Computed values

- Cr2AlC MAX phase (P63/mmc): MS2 density of states within about 0.2 eV of the Fermi level 0.615 states/eV per atom
- trigonal LiIn2 (P-3m1, No. 164): DFT (r2SCAN) lowest optical phonon at the zone centre (negative if imaginary) 38.17 cm⁻¹
- monoclinic Li3Ti2VO6 (C2/m, No. 12): DFT (r2SCAN) largest spin moment on one atom 2.260 μB
- L12 LuGa3: DFT (r2SCAN) volume 18.2 Å³/atom; vs experiment: volume 18.11 Å³/atom (diffraction)